Simulation summary

Formula  Space group  System  measured  Theory  Result
BeBrF  P212121  -  -  DFT-HSE06  magnetization M 0.0 μB per atom
Sc(IO3)3  R-3  -  -  r2SCAN+rVV10  magnetization M 0.0 μB per atom
Mn2FeCl6  P21212  -  -  r2SCAN+U  volumetric mass density 3.14 g cm⁻³; ΔE vs. competing phases 21 meV atom⁻¹
Sm(SeO3)Cl  Pnma  -  -  r2SCAN+rVV10  elastic shear modulus 18 GPa; elastic modulus 48 GPa
Y2WO6  I-42m  -  -  DFT-PBE  calculated E_gap 4.1 eV
BaMgPt  P4/nmm  -  -  DFT-PBE  volumetric mass density 7.16 g cm⁻³; ΔE vs. competing phases -48 meV atom⁻¹; cohesive energy E_c 3.68 eV/atom; electronic DOS g(E_F) 0.32 per eV per atom
PbF4  F222  -  PbF4 (I4/mmm): density = 6.7 g/cm³ (293 K), cohesive energy = 3.02 eV per atom (heats of formation)  DFT-PBE  volumetric mass density 3.70 g cm⁻³; ΔE vs. competing phases 27 meV atom⁻¹; cohesive energy E_c 3.32 eV/atom
NaMnF4  I-42m  -  NaMnF4 (P21/c): ordered moment = 3.52 μB (for Mn, 4 K, neutron powder diffraction)  r2SCAN+U+rVV10  maximum local moment m_max 3.25 μ_B; μ_0M 0.00 T; energy of the lowest non-ferromagnetic order relative to the ferromagnetic state -9 meV per magnetic atom
CsTlPb2F6  R3  -  -  r2SCAN+rVV10  formation enthalpy -2.5 eV/atom
Cs7Fe2F11  Cmmm  -  -  r2SCAN+U  volumetric mass density 4.71 g cm⁻³; ΔE vs. competing phases 56 meV atom⁻¹
SrPa2O6  Immm  spin polarisation off  -  DFT-r2SCAN  volumetric mass density 8.78 g cm⁻³; cohesive energy E_c 7.34 eV/atom
MnTlAs  P4/nmm  -  -  DFT-r2SCAN  volumetric mass density 7.52 g cm⁻³; ΔE vs. competing phases -11 meV atom⁻¹; cohesive energy E_c 3.04 eV/atom; electronic DOS g(E_F) 0.09 per eV per atom
Cs4AsI  Pmn21  -  -  r2SCAN+rVV10  calculated lowest direct bandgap 0.50 eV
ZnSc2S4 thiospinel  -  -  -  r2SCAN+D3  magnetization M 0.0 μB per atom
ordered Cs0.5Rb0.5I  P4/mmm  -  -  DFT-r2SCAN  magnetization M 0.0 μB per atom
Li3LaFeN3  R-3  -  -  r2SCAN+rVV10  volumetric mass density 4.61 g cm⁻³; ΔE vs. competing phases 65 meV atom⁻¹; cohesive energy E_c 4.32 eV/atom